## ordered Cd0.5Zn0.5SnO3 (R3), +1% biaxial strain in the (0001) plane, other dimensions held
DFT-PBEsol results
calculated band gap: 1.06 eV

## BiScSe2Te (R3m)
GLLB-SC results
electron effective mass: 0.91 electron masses

## In2GaPAs2 (Cm), -1% biaxial strain in the (001) plane
DFT-PBEsol results
volume: 25.0 Å³ per atom

## TiSiO4 (F-43m)
DFT-PBE results
volume: 20.9 Å³ per atom

## BiSbS3, sheet, -0.8% biaxial strain in its plane
optB88-vdW results
remark: doubtful
ionization energy: 6.51 eV

## Ti2Au3In3 (Amm2)
DFT-r2SCAN results
density of states within about 0.2 eV of the Fermi level: 0.591 states/eV per atom

## MnNbAs2 (P-3m1), +2% biaxial strain in the (0001) plane
MACE-MPA-0 (machine-learned potential) results
energy relative to the unstrained cell: 2.423 meV/atom
mean in-plane stress, positive in tension: 1.129 GPa

## CdSn3O4, 2D sheet, -1% uniaxial strain in its plane, at right angles to a shortest lattice vector
DFT (LDA) results
remark: doubtful
electron effective mass: 2.54 electron masses

## TeMoO6 (P4/mmm), at 1.5 GPa
DFT-PBEsol results
volume: 13.6 Å³ per atom

## TaW3S7Se (P3m1), +1.5% biaxial strain in the (0001) plane
PBE+D3(BJ) results
density of states within about 0.4 eV of the Fermi level: 0.177 states/eV per atom
energy relative to the unstrained cell: 6.704 meV/atom
mean in-plane stress, positive in tension: 4.012 GPa

## Ti2TaAl5 (Pmm2)
DFT-PBEsol results
density: 5.426 g/cm³
mean distance to the nearest neighbour: 2.736 Å
lattice constant a: 3.883 Å
lattice constant b: 4.009 Å
lattice constant c: 8.092 Å
mean distance from the Ta site to its 12 nearest neighbours: 2.822 Å

## cubic Na3SbSe4, -2.4% biaxial strain in the (001) plane
DFT-PBE results
volume: 26.3 Å³ per atom
measured: unstrained Na3SbSe4 (I-43m): volume = 26.38 Å³/atom (diffraction)

## Ga6P5As (Pmm2)
GFN1-xTB (tight binding) results
volume: 22.7 Å³ per atom

## CsCl-type ScRu, +1.5% biaxial strain in the (001) plane
DFT-PBEsol results
volume: 16.2 Å³ per atom
measured: unstrained ScRu (Pm-3m): volume = 16.43 Å³/atom (diffraction)

## ordered Ta0.5Nb0.5Ru (P4/mmm)
optB88-vdW results
formation energy: -0.27 eV per atom

## ScPb2BiO6 (Pmm2)
MACE-MPA-0+D3(BJ) (machine-learned potential) results
volume: 14.9 Å³ per atom

## rock-salt HfN (Fm-3m)
DFT-PBE results
density of states within about 0.2 eV of the Fermi level: 0.310 states/eV per atom
mean Fermi velocity: 10.70 10⁵ m/s

## ordered PbSe0.5Te0.5 (P4/mmm)
DFT (LDA) results
volume: 30.0 Å³ per atom

## CoPt (Pm-3m)
DFT (LDA) results
density of states within about 0.2 eV of the Fermi level: 1.893 states/eV per atom
spin polarisation near the Fermi level: -68.04 %
largest spin moment on one atom: 1.761 μB
measured: CoPt (CuAuI type, P4/mmm): ordered moment = 1.6 μB (for Co, atomically ordered)

## Pb2HfTaO6 (P4/mmm), +0.5% biaxial strain in the (001) plane
DFT-PBEsol results
density of states within about 0.2 eV of the Fermi level: 0.329 states/eV per atom
energy relative to the unstrained cell: 0.698 meV/atom
mean in-plane stress, positive in tension: 1.981 GPa

## Hf2ZrS2Se4, sheet, +1.5% uniaxial strain in its plane, at right angles to a shortest lattice vector
DFT-PBEsol results
ionization energy: 5.66 eV

## TaTi3Zn2Si2 (C2/m)
PET-MAD-S 1.6 (machine-learned potential) results
volume: 14.9 Å³ per atom

## HgTe (P3221)
MACE-MPA-0+D3(BJ) (machine-learned potential) results
elastic constant C44: 18.31 GPa
Poisson's ratio (Hill average): 0.308
longitudinal speed of sound in a polycrystal: 2.377 km/s
transverse speed of sound in a polycrystal: 1.253 km/s
elastic Debye temperature: 133.1 K
measured: HgTe (F-43m): Poisson's ratio = 0.344 (isotropic average of measured elastic constants), longitudinal speed of sound = 2.76 km/s (298 K), Debye temperature = 147 K

## CdZn3O4 (Pm)
PET-MAD-S 1.6 (machine-learned potential) results
volume: 12.8 Å³ per atom

## InAl5Sb6 (P3m1)
DFT-r2SCAN results
calculated smallest direct gap: 1.242 eV

## ordered GeS0.2Se0.2Te0.6 (Cm)
DFT-PBE results
electron effective mass: 0.19 electron masses

## CoVAs2 (Pmn21)
DFT-PBEsol results
lattice constant a: 3.395 Å
lattice constant b: 5.470 Å
lattice constant c: 6.083 Å
density: 7.635 g/cm³
mean distance to the nearest neighbour: 2.390 Å

## ordered Ge0.25Si0.75O2 (P312), P312 order with 50% unlike pairs
PBE0 results
calculated band gap: 7.38 eV

## V2S3Se, sheet
DFT-PBEsol results
magnetic moment: 0.26 μB per atom

## TaSbO5 (I4mm), at 1.5 GPa
PET-OMat-S (machine-learned potential) results
volume: 18.6 Å³ per atom

## GeHfO4 (P21)
DFT-r2SCAN results
calculated band gap: 5.13 eV

## TaCr2 (P63/mmc), at 5 GPa
SevenNet-l3i5 (machine-learned potential) results
volume: 13.6 Å³ per atom
measured: TaCr2 (P63/mmc) at ambient pressure: volume = 14.11 Å³/atom (diffraction)